First-principles data

Within r²SCAN+SOC, orthorhombic K1 Li1 Te1 [Pnma] is found to have a V/N of 29.2 A^3/atom. When K1 Li1 Te1 (P4/nmm) is measured, the volume is 30.12 Å³/atom (diffraction).
Within SevenNet-0 (machine-learned potential), CoPtSi4 [P4/mmm] (at 6 GPa) (remark: doubtful: it relaxed to a cell whose proportions differ from the given one's by over 8%) is found to have a V/N of 13.9 A^3/atom.
orthorhombic Cl1 F3 Hg2 Tl4 [C222] was studied in PET-MAD-S 1.6 (machine-learned potential), where its V/N equals 27.5 A^3/atom.
trigonal Hg4 S1 Te3 [P3m1] was studied in GGA-PBEsol, where its V/N equals 32.1 A^3/atom.
tetragonal Co1 Ti2 [I4/mmm] (pressurized to 4 GPa) was studied in PET-OMat-S (machine-learned potential), where its V/N equals 13.9 A^3/atom. In the lab, Co1 Ti2 (Fd-3m) at ambient pressure shows a volume of 12.70 Å³/atom (diffraction).
rhombohedral Cl1 Cs1 F6 [R-3m] was studied in SCAN+rVV10, where its V/N equals 16.6 A^3/atom.
Within MACE-MPA-0 (machine-learned potential), monoclinic Pb3 Se1 Te3 Zn1 [Cm] is found to have a V/N of 34.6 A^3/atom.
TiHfS3Se [P3m1] was studied in r²SCAN+rVV10, where its V/N equals 21.6 A^3/atom.